Simulation summary

WMoO6 (R3m), -1.5% biaxial strain in the (0001) plane, other dimensions held; HSE06; calculated band-gap energy 3.22 eV
NaAlSTe (I212121); HSE06; calculated band-gap energy 3.57 eV
Pt3ReSi4Y2 (#115), under biaxial strain of +3% in the (001) plane; HISS; calculated band-gap energy 0.00 eV
C2H12F6N6Ti (#12), under biaxial strain of +1.2% in the (001) plane; rVV10; calculated band-gap energy 2.61 eV
ClOTl (#59); HSE06+D3(BJ); calculated band-gap energy 1.94 eV
CoPdPtSi3 (#99); PBEsol; calculated band-gap energy 0.00 eV
Ba2CuPd3Zn4 (C222), +2% uniaxial strain along [100], other dimensions held; PBEsol; calculated band-gap energy 0.00 eV
BiTl3 (#194); HSE06; calculated band-gap energy 0.00 eV
Pb3S2Te2Zn (#156); GW (G0W0 from HSE06); calculated band-gap energy 1.64 eV
NbSSe (#156), fixed MoSSe cell; LDA; calculated band-gap energy 0.00 eV
C2Ge2HfSi3 (#115); vdW-DF2; calculated band-gap energy 0.00 eV
CFeGaSc2 (#123); HISS; calculated band-gap energy 0.00 eV
CrHfN7Ti5 (#160); HSE06; calculated band-gap energy 0.00 eV
Ca3O6W (#14), external pressure of 4.5 GPa; HSE06; calculated band-gap energy 4.77 eV; vs experiment: Ca3O6W (P21/c) at ambient pressure: band gap 3.6 eV (powder, diffuse reflectance)
CuS3SnY (#11), under biaxial strain of +1.5% in the (001) plane; DD-RSH-CAM+SOC; calculated band-gap energy 2.28 eV
W5Co (Cmmm), -1.5% uniaxial strain along [100]; PBEsol+DMFT; calculated band-gap energy 0.00 eV
BiLa2Te (#67), +1.5% (001) biaxial strain, out-of-plane dimension fixed; optB88-vdW; calculated band-gap energy 0.00 eV
Ge3PbSSe3 (#8), -0.75% axial strain in the [010] direction; vdW-DF2; calculated band-gap energy 0.81 eV
Mg3Se8V2 (#166); TASK; calculated band-gap energy 0.78 eV
C14H12N2Te4 (P-1), at 2 GPa; EV93; calculated band-gap energy 0.00 eV
Fe4IrNiGe2 (P-4m2); rVV10; calculated band-gap energy 0.00 eV
CGe4Si (#156); HSE06; calculated band-gap energy 0.00 eV
C7H8O (#4); DD-PBE0; calculated band-gap energy 6.51 eV
GeNSc2 (#194); OFR2; calculated band-gap energy 0.00 eV